Computed values

Formula & Space group & Method & ΔE$_{f}$ [eV atom⁻¹] & lab value \\
\hline
Ni$_{6}$Ge$_{2}$Si & P$\bar{6}$2m & DFT-r2SCAN & -0.36 & - \\
HgZn3S4 & I-42m & r2SCAN+rVV10 & -0.77 & - \\
TiPt$_{3}$ & C2/m & DFT-r2SCAN & -0.87 & - \\
LiPd$_{2}$CuH$_{2}$ & Cmmm & r2SCAN+rVV10 & -0.24 & - \\
YB$_{3}$O$_{6}$ & Ibam & DFT-r2SCAN & -2.97 & - \\
Ca$_{3}$Si$_{2}$P$_{2}$N$_{8}$ & P$\bar{4}$ & DFT-r2SCAN & -1.26 & - \\
WTc$_{2}$Ge & Fm$\bar{3}$m & r2SCAN+rVV10 & -0.11 & - \\
Li2TeO4 & P21/c & DFT-r2SCAN & -1.66 & - \\
SrSn$_{3}$S$_{4}$ & Cmc2$_{1}$ & DFT-r2SCAN & -0.97 & - \\
NaLu$_{3}$C & P$\bar{3}$m1 & r2SCAN+rVV10 & -0.24 & - \\
TaS$_{2}$I$_{2}$ & P$\bar{1}$ & r2SCAN+rVV10 & -0.70 & - \\
Ra$_{2}$BaTiO$_{5}$ & Ima2 & DFT-r2SCAN & -3.10 & - \\
CaGe$_{2}$P$_{2}$ & R$\bar{3}$m & r2SCAN+rVV10 & -0.50 & - \\
Ba2MnO3 & C2/c & r2SCAN+U & -2.60 & - \\
GaOBr & Pca21 & r2SCAN+rVV10 & -1.59 & - \\
maldonite (Au$_{2}$Bi) & - & DFT-PBEsol & -0.06 & - \\
LiAuO$_{2}$ & I4$_{1}$22 & r2SCAN+rVV10 & -1.03 & - \\
Na4B2O5 & C2/c & DFT-r2SCAN & -2.20 & - \\
LuZr$_{2}$Te$_{6}$ & P$\bar{3}$1m & DFT-PBE & -0.93 & - \\
Ca2P2Se6 & P21/c & r2SCAN+rVV10 & -1.06 & - \\
NiPtSn$_{2}$ & P$\bar{6}$m2 & DFT-r2SCAN & -0.42 & - \\
LiTcO$_{2}$F$_{4}$ & P$\bar{4}$2$_{1}$m & r2SCAN+rVV10 & -2.27 & - \\
Ir$_{3}$Ga$_{2}$Ge$_{5}$ & I4/mmm & DFT-r2SCAN & -0.36 & - \\
ThAl2 & Fd-3m & DFT-r2SCAN & -0.44 & ThAl2 (P6/mmm): formation enthalpy = -140 kJ/mol (298 K, direct synthesis calorimetry) \\
GdPdP & P6$_{3}$/mmc & DFT-r2SCAN & -1.35 & - \\
Sn3Sb2Se6 & Pnma & DFT-r2SCAN & -0.36 & - \\
Nd$_{4}$Ni$_{2}$PbSb$_{3}$ & Amm2 & DFT-r2SCAN & -0.99 & - \\
MgTaB$_{4}$ & P6/mmm & DFT-r2SCAN & -0.51 & - \\
InHf2SbO8 & C2/c & DFT-r2SCAN & -2.74 & - \\
scheelite-type HfSiO$_{4}$ & - & DFT (LDA) & -3.51 & HfSiO4 (hafnon (zircon structure), I41/amd): formation enthalpy = -2050.6 kJ/mol (298 K, drop solution calorimetry) \\
ZnBeS$_{2}$ & P$\bar{4}$m2 & DFT-r2SCAN & -1.07 & - \\
BaBe$_{2}$N$_{2}$ & I4/mcm & r2SCAN+rVV10 & -1.20 & - \\